Simulation summary

GaKH₂ [Cmcm] was studied in BLYP, where its calculated bandgap equals 1.17 eV.
Sn₂STeSe₂ [Cm] was studied in r2SCAN+rVV10, where its heat of formation equals -0.29 eV/atom.
Within PBEsol, Cu3P [P6322] is found to have a mean atomic volume of 13.6 Å^3/atom. Measurements on Cu3P (P63cm) find a volume of 12.61 Å³/atom (diffraction).
Within r2SCAN+D3(BJ)-ATM, VCuMgO₄ [Cmcm] is found to have a mean atomic volume of 10.9 Å^3/atom.